Relaxed structures from a DFT study of 3C-SiC (F-43m) with Mn on 3.12% of the C sites (1.5×10²¹ cm⁻³); periodic array of neutral dopants, at the undoped r2SCAN lattice

They can include metastable forms, forms that only their symmetry keeps from distorting, and reference structures, such as a clean host or a free molecule. Many lattices were held, and may come from another functional.

A doped cell (31 C, 1 Mn and 32 Si atoms, net moment 1.1 μB), relaxed in r2SCAN on the undoped crystal's lattice:
64
Lattice="8.7134 0 0 0 8.7134 0 0 0 8.7134" pbc="T T T"
Si 4.372 0.008 0.01
Si 2.179 2.17 0
Si 6.529 2.184 0.011
Si 8.706 4.341 0.01
Si 6.543 6.535 0
Si 8.637 0.077 0.232
C 1.063 5.489 1.046
C 3.225 7.651 1.046
C 5.448 1.095 1.102
C 3.258 3.282 1.079
C 7.619 3.265 1.102
C 5.432 5.456 1.079
C 1.102 1.136 1.167
C 7.577 7.611 1.167
Si 2.169 4.389 2.146
Si 4.325 6.545 2.146
Si 2.189 0.008 2.194
Si 6.509 0.005 2.212
Si 4.351 2.194 2.173
Si 8.708 2.204 2.212
Si 6.519 4.362 2.173
Si 8.706 6.525 2.194
C 3.281 1.095 3.27
C 7.622 1.091 3.28
C 1.097 3.279 3.256
C 5.443 3.271 3.264
C 7.619 5.433 3.27
C 3.258 5.456 3.253
C 1.098 7.616 3.271
C 5.434 7.616 3.256
Si 4.39 0.005 4.331
Si 8.708 4.323 4.331
Si 4.351 4.362 4.341
Si 0.012 8.702 4.334
Si 2.189 2.184 4.351
Si 6.534 2.18 4.355
Si 2.179 6.535 4.365
Si 6.529 6.524 4.351
C 1.098 1.095 5.44
C 5.458 1.091 5.444
C 3.281 3.265 5.44
C 7.622 3.255 5.444
C 1.102 5.368 5.399
C 5.448 5.433 5.44
C 3.346 7.611 5.399
C 7.618 7.616 5.44
Si 2.41 0.077 6.458
Si 0.012 2.201 6.547
Si 4.39 2.204 6.53
Si 2.189 4.341 6.527
Si 6.509 4.323 6.53
Si 8.637 6.303 6.458
Si 4.372 6.525 6.527
Si 6.512 8.702 6.547
Mn 0.428 8.285 6.963
C 3.346 1.136 7.637
C 7.618 1.095 7.633
C 1.098 3.264 7.633
C 5.434 3.279 7.632
C 7.577 5.368 7.637
C 3.225 5.489 7.598
C 5.449 7.616 7.633
Si 2.035 6.679 8.57
Si 4.325 4.389 8.704

A doped cell (31 C, 1 Mn and 32 Si atoms, net moment 1.1 μB), relaxed in r2SCAN on the undoped crystal's lattice:
64
Lattice="8.7134 0 0 0 8.7134 0 0 0 8.7134" pbc="T T T"
Si 4.365 0.001 0.001
Si 2.179 2.186 0.001
Si 6.513 2.201 0.006
Si 4.379 4.334 0.006
Si 8.712 4.349 0.001
Si 6.527 6.534 0.001
Si 8.564 0.149 0.149
Si 2.327 6.386 0.149
C 1.099 1.134 1.134
C 5.445 1.093 1.093
C 3.272 3.266 1.093
C 7.62 3.269 1.093
C 1.08 5.401 1.134
C 5.447 5.442 1.093
C 3.312 7.634 1.134
C 7.58 7.615 1.134
Si 2.179 0.001 2.186
Si 6.513 0.006 2.201
Si 4.358 2.179 2.179
Si 8.708 2.201 2.201
Si 2.184 4.334 2.201
Si 6.534 4.356 2.179
Si 4.379 6.529 2.201
Si 8.712 6.534 2.186
C 3.272 1.093 3.266
C 7.62 1.093 3.269
C 1.089 3.268 3.268
C 5.446 3.268 3.268
C 3.272 5.442 3.269
C 7.62 5.442 3.266
C 1.089 7.624 3.268
C 5.446 7.624 3.268
Si 4.379 0.006 4.334
Si 8.712 0.001 4.349
Si 2.184 2.201 4.334
Si 8.708 4.334 4.334
Si 2.179 6.534 4.349
Si 6.513 6.529 4.334
Si 6.534 2.179 4.356
Si 4.358 4.356 4.356
C 1.08 1.134 5.401
C 5.447 1.093 5.442
C 3.272 3.269 5.442
C 7.62 3.266 5.442
C 1.099 5.401 5.401
C 5.445 5.442 5.442
C 3.312 7.615 5.401
C 7.58 7.634 5.401
Si 2.327 0.149 6.386
Si 8.564 6.386 6.386
Si 6.527 0.001 6.534
Si 4.379 2.201 6.529
Si 8.712 2.186 6.534
Si 2.179 4.349 6.534
Si 6.513 4.334 6.529
Si 4.365 6.534 6.534
C 3.312 1.134 7.634
C 7.58 1.134 7.615
C 1.089 3.268 7.624
C 5.446 3.268 7.624
C 3.312 5.401 7.615
C 7.58 5.401 7.634
Mn 1.089 7.624 7.624
C 5.446 7.624 7.624

A doped cell (31 C, 1 Mn and 32 Si atoms, net moment 1 μB), relaxed in r2SCAN on the undoped crystal's lattice:
64
Lattice="8.7134 0 0 0 8.7134 0 0 0 8.7134" pbc="T T T"
Si 4.37 0.005 0.009
Si 6.531 2.184 0.013
Si 8.706 4.347 0.01
Si 6.545 6.529 0.004
Si 8.598 0.044 0.253
C 1.063 5.491 1.049
C 3.226 7.65 1.048
C 5.447 1.093 1.102
C 3.255 3.275 1.076
C 7.62 3.266 1.102
C 5.43 5.45 1.081
C 1.093 1.123 1.157
C 7.558 7.596 1.196
Si 2.169 4.387 2.145
Si 4.326 6.542 2.147
Si 2.187 0.005 2.192
Si 6.504 0.004 2.221
Si 4.35 2.193 2.172
Si 8.708 2.202 2.209
Si 6.521 4.36 2.175
Si 8.705 6.519 2.204
C 3.281 1.093 3.269
C 7.625 1.091 3.281
C 1.097 3.279 3.258
C 5.444 3.267 3.265
C 7.62 5.427 3.278
C 3.259 5.45 3.252
C 1.1 7.615 3.276
C 5.435 7.614 3.257
Si 4.399 0.004 4.326
Si -0.001 4.328 4.342
Si 4.354 4.36 4.342
Si 0.012 8.698 4.342
Si 2.191 2.184 4.352
Si 6.537 2.178 4.359
Si 2.182 6.529 4.367
Si 6.535 6.525 4.356
C 1.104 1.094 5.44
C 5.46 1.091 5.446
C 3.28 3.266 5.441
C 7.625 3.254 5.446
C 1.099 5.38 5.412
C 5.456 5.427 5.441
C 3.374 7.596 5.38
C 7.618 7.625 5.439
Si 2.432 0.044 6.419
Si 0.012 2.208 6.547
Si 4.387 2.202 6.53
Si 2.189 4.347 6.527
Si 6.52 4.328 6.534
Si 8.669 6.367 6.49
Si 4.382 6.519 6.527
Si 6.52 8.698 6.547
Mn 0.46 8.35 6.995
C 3.335 1.123 7.628
C 7.619 1.094 7.639
C 1.099 3.267 7.634
C 5.436 3.279 7.632
C 7.591 5.38 7.634
C 3.227 5.491 7.598
C 5.454 7.615 7.635
Si 2.033 6.688 8.568
Si 2.175 2.164 8.71
Si 4.323 4.387 8.704
